Simulation summary

With TM, we obtain for MgPb2Sn2S5 [Imm2] (with the lattice vectors of MgPb2Sn2Se5) a calculated lowest direct band-gap energy E_dir of 0.574 eV.
Calculations on K2AgTlI4 [P2/m] with sX-LDA yield a calculated lowest direct band-gap energy E_dir of 3.521 eV.
With HISS, we obtain for KNaAsH [P3m1] (with the lattice vectors of KNaPH) a calculated lowest direct band-gap energy E_dir of 2.332 eV.
With HSE06, we obtain for ilmenite-type CaPbO3 [R-3] a calculated lowest direct band-gap energy E_dir of 3.182 eV, a mh* (harmonic average over directions) of 2.794 m0, an arithmetic mean of the Voigt and Reuss shear moduli of 50.36 GPa, a Hill-averaged Young's modulus of 132.5 GPa, a single-crystal elastic constant C11 of 217.0 GPa and a single-crystal elastic constant C12 of 114.7 GPa.
With HISS, we obtain for Cu2ZnSiSe2Te2 [Fmm2] (+1% uniaxial strain parallel to [001]) a calculated lowest direct band-gap energy E_dir of 1.398 eV, an E_strain of 0.394 meV atom⁻¹ and a uniaxial normal stress (compression negative) of 0.539 GPa.
Calculations on MgTiAuLi [F-43m] with HSE06 yield a calculated lowest direct band-gap energy E_dir of 0.989 eV.
In the lab, LiInSe2 (Pna21) shows a band gap of 2.85 eV. With RS-DDH, we obtain for chalcopyrite LiInSe2 a calculated lowest direct band-gap energy E_dir of 2.864 eV.
Calculations on Mg2CdZnTe4 [P-4m2] ((110)-plane biaxial strain: +2%) with N12-SX yield a calculated lowest direct band-gap energy E_dir of 2.304 eV.
With HSE06, we obtain for Pb7Se6Te [R3m] a calculated lowest direct band-gap energy E_dir of 1.696 eV and a mh* (harmonic average over directions) of 0.669 m0.
Calculations on Ru4Al3In9 [P1] (-1.2% biaxial strain in the (001) plane) with HSE06 yield a calculated lowest direct band-gap energy E_dir of 0.902 eV.
In the lab, Mg3NSb (Pm-3m) shows a smallest direct gap of 1.3 eV (film, 295 K, optical absorption onset). Calculations on antiperovskite Mg3NSb (with the lattice vectors of Mg3NBi) with DSH yield a calculated lowest direct band-gap energy E_dir of 1.451 eV.
With HSE06, we obtain for NaLiCs2S2 [C2/m] a calculated lowest direct band-gap energy E_dir of 3.093 eV.
Calculations on MgZrO3 [R-3c] with HSE06 (remark: doubtful: two programs disagree under PBEsol) yield a calculated lowest direct band-gap energy E_dir of 5.795 eV.
With r2SCAN, we obtain for PbHg5S2Te4 [P3m1] (with the lattice vectors of CdHg5S2Te4) (remark: doubtful: the gap is so narrow that the bands may be crossed or inverted) a calculated lowest direct band-gap energy E_dir of 0.026 eV.
Calculations on RbHS [Cmcm] (at 4.5 GPa) with M06-SX yield a calculated lowest direct band-gap energy E_dir of 4.581 eV.
As measured, unstrained MgCl2 (R-3m) has a band gap of 9.2 eV. With SOGGA11-X, we obtain for alpha-MgCl2 (+1.8% shear, axes [1-100] and [11-20]) a calculated lowest direct band-gap energy E_dir of 8.905 eV.
With LDA, we obtain for BaMg2As2 [I4/mmm] a calculated lowest direct band-gap energy E_dir of 1.020 eV.
Calculations on Al3PSb2 [P3m1] (with the lattice vectors of Ga3PSb2) with HISS+SOC yield a calculated lowest direct band-gap energy E_dir of 0.809 eV.
Calculations on Na2Ag2TiS4 [C222] with HSE06 yield a calculated lowest direct band-gap energy E_dir of 2.722 eV and a mh* (harmonic average over directions) of 0.737 m0.
Calculations on BaPdTe2O6 [C2/c] with SCAN0 yield a calculated lowest direct band-gap energy E_dir of 4.580 eV.
With PBE0-1/3, we obtain for Ba2BeN2 [I4/mmm] a calculated lowest direct band-gap energy E_dir of 2.961 eV.
Experimentally, unstrained SnO2 (tetragonal, P42/mnm) has a band gap of 3.6 eV. Calculations on tetragonal rutile SnO2 (+2.4% shear, axes [001] and [110]) with HISS yield a calculated lowest direct band-gap energy E_dir of 4.382 eV, an E_strain of 2.368 meV atom⁻¹ and a shear stress τ of 2.688 GPa.
Calculations on ScGa2AlN4 [Pmm2] with optB88-vdW yield a calculated lowest direct band-gap energy E_dir of 2.740 eV.
Calculations on Li3MoO3F3 [R3] (+2% biaxial strain in (0001), no Poisson relaxation) with LDA yield a calculated lowest direct band-gap energy E_dir of 4.121 eV.
Experimentally, BP (F-43m) has a smallest direct gap of 4.25 eV (film, photo- and electroreflectance). Calculations on wurtzite BP [P63mc] ((11-20)-plane biaxial strain: +1.5%) with DD-r²SCANH yield a calculated lowest direct band-gap energy E_dir of 3.398 eV.
Calculations on SrBi2ZrO6 [R3] (at 8 GPa) with HSE06 yield a calculated lowest direct band-gap energy E_dir of 4.163 eV.
Calculations on SnGe2SiS8 [P-4] with PBEsol yield a calculated lowest direct band-gap energy E_dir of 2.288 eV.
Calculations on SnGe5N8 [F-43m] with HSE06 yield a calculated lowest direct band-gap energy E_dir of 3.133 eV.
With DD-r²SCANH, we obtain for Zn2SiGeSe6 [R3] (-0.75% uniaxial strain parallel to [0001]) a calculated lowest direct band-gap energy E_dir of 1.218 eV.
Calculations on MgSe2 [Pnnm] with HSE06 yield a calculated lowest direct band-gap energy E_dir of 2.254 eV.
Experiment gives Ba3Lu4O9 (R3) a band gap of 5.64 eV (powder, diffuse reflectance). Calculations on Ba3Lu4O9 [R3] with r²SCAN+SOC yield a calculated lowest direct band-gap energy E_dir of 3.771 eV.
With PBEsol, we obtain for CaHfO3 [R-3] a calculated lowest direct band-gap energy E_dir of 5.091 eV.